Calculated properties

Task: estimate the r²SCAN result for SmO(OH) in R3m.
Answer: volume 13.9 Å³/atom

Task: estimate the r²SCAN result for triclinic lithium potassium molybdate (KLiMoO4) in P1, No. 1.
Answer: volume 18.7 Å³/atom

Q: What does r²SCAN give for orthorhombic AgCdTaTi2 in Fmm2, No. 42?
A: The volume is 18.0 Å³/atom.

Task: estimate the r²SCAN result for orthorhombic CaMoO3 in Pnma, No. 62.
Answer: volume 11.8 Å³/atom
In experiments on it, the volume is 11.84 Å³/atom (diffraction).

Q: What does HSE give for hexagonal AgAsCa in P-62m, No. 189?
A: The volume is 21.6 Å³/atom.
In experiments on it, the volume is 21.32 Å³/atom (diffraction).

Task: estimate the r²SCAN result for tetragonal ordered PdHg0.5Zn0.5 in I4/mmm, No. 139.
Answer: volume 15.8 Å³/atom

Task: estimate the r²SCAN result for hexagonal CCsO4Tl in P-6, No. 174.
Answer: volume 16.7 Å³/atom

Q: What does r²SCAN+rVV10 give for trigonal Bi4S7Sn in P-3m1, No. 164?
A: The volume is 25.8 Å³/atom.